Computed values

## wurtzite BP (P63mc), -1.2% biaxial strain in the (11-20) plane
PBEsol results
volume: 11.3 Å³ per atom
expt.: unstrained BP (F-43m): volume = 11.68 Å³/atom (diffraction)

## CrB-type PbBa (Cmcm)
PBE results
volume: 42.5 Å³ per atom

## wurtzite cadmium monosulfide (P6_3mc), pressurized to 2 GPa
PBEsol results
volume: 24.1 Å³ per atom
expt.: CdS (P63mc) at ambient pressure: volume = 25.12 Å³/atom (diffraction)

## trigonal ordered Ge0.25Si0.75 (P3m1), -2% (0001) biaxial strain
GFN1-xTB (tight binding) results
volume: 21.9 Å³ per atom